DFT results

| Formula | Symmetry | System | Functional | Result | expt. |
|---|---|---|---|---|---|
| Ce$_{3}$Pd$_{3}$Bi$_{4}$ | I$\bar{4}$3d | - | PBE+D3 | formation energy -0.78 eV/atom | - |
| monoclinic Ga$_{2}$O$_{3}$ | - | - | DFT-r2SCAN | cohesive energy 4.88 eV per atom | cohesive energy = 4.94 eV per atom (heats of formation) |
| ZrSe$_{3}$ | P2$_{1}$/m | geometry from r2SCAN plus rVV10 nonlocal correlation | evGW0 | computed band gap 1.40 eV | optical gap = 1.25 eV (ZrSe3 type) |
| rock-salt TbN | - | - | DFT-r2SCAN | bulk modulus 171 GPa | bulk modulus = 176 GPa (high-pressure X-ray powder diffraction to 43 GPa) |
| spinel HgCr$_{2}$Se$_{4}$ | - | - | DFT-PBE | net magnetic moment 0.86 μB/atom | saturation moment per atom = 0.771 μB (spinel, 4 K) |
| Cs2MgGe3Se8 | P212121 | - | DFT-r2SCAN | formation energy -0.85 eV/atom | - |
| Ir3Ge7-type Mo$_{3}$Sb$_{7}$ | - | - | r²SCAN+D3 | spin moment of Mo 0.00 μB | - |
| Fe$_{2}$SiO$_{4}$ | Pnma | - | r²SCANh | computed least direct gap 2.07 eV | - |
| KBO$_{2}$ | R$\bar{3}$c | - | HSEsol | computed least direct gap 5.88 eV | - |
| orthorhombic perovskite SrZrO$_{3}$ | Pnma | - | rVV10 | lattice constant a 5.893 Å; lattice constant b 8.279 Å; lattice constant c 5.839 Å | a = 4.101 Å (perovskite, on the paper's own axes) |
| C15 NbCo$_{2}$ | Fd$\bar{3}$m | - | BEEF-vdW | formation energy -0.10 eV/atom | formation enthalpy = -13.7 kcal/mol (298 K) |
| cubic Cs$_{2}$NaFeCl$_{6}$ | - | - | MS2 | computed band gap 1.59 eV | optical gap = 2.1 eV (roughly, at room temperature, by optical absorption and photoluminescence, on a single crystal) |
| Heusler Co2FeGe | Fm-3m | - | vdW-DF-cx | spin moment of Co 1.35 μB; spin moment of Fe 2.79 μB | ordered moment = 2.56 μB (for Fe, 5 K, powder neutron diffraction) |
| orthorhombic ZnSb | - | r2SCAN-optimized structure | HISS | computed least direct gap 1.19 eV | - |
| Y5Sn3 | P63/mcm | - | PET-OMATPES (a learned potential that was trained on r²SCAN), at its own relaxed structure and not DFT's | volume 28.7 Å³/atom | volume = 28.03 Å³/atom (diffraction) |
| La$_{4}$InSbS$_{9}$ | P4$_{1}$2$_{1}$2 | - | BLYP | lattice constant a 10.716 Å; lattice constant c 28.952 Å | a = 10.273, c = 28.312 Å (293 K, diffraction) |